1. Sr3ZnTa2O9 (P-3m1), (0001) surface, ending in half a plane of Zn over Sr, from the bulk band edges: HSE electron affinity χ 0.61 eV
2. danburite (CaSi2B2O8): r²SCAN calculated band-gap energy 6.48 eV
3. BaGa(BO3)F2 (P63/m), Er_Ba, optimal growth conditions for forming the defect: r²SCAN with HSE06 band edges E_form (EF at midgap) 1.68 eV
4. uranium cobalt arsenide (UCoAs2) (P4/nmm): r²SCAN volume per atom 18.1 Å³ per atom [experimental value: volume = 17.95 Å³/atom (diffraction)]
5. TiTaC2 (P4/mmm): r²SCAN total DOS at the Fermi energy calculated with SOC 0.29 per eV per atom, cohesive energy per atom with spin-orbit coupling (SOC) 7.75 eV/atom
6. hafnium oxide (HfO2), lithium hopping between interstitial positions, monoclinic, q = +1: r²SCAN (remark: this method missed its lab check) migration energy within the (1 0 0) plane 1.21 eV
7. BaBAsO5 (P3121), neutral As vacancy, As-rich: r²SCAN formation energy before relaxation 12.38 eV, net moment change 1 μB
8. Ca6Bi2AsP (P21/c), Bi_As: r²SCAN+rVV10 with HSE06 band edges ε(+1/0) − Ev 0.12 eV, Ec − ε(+1/0) 1.25 eV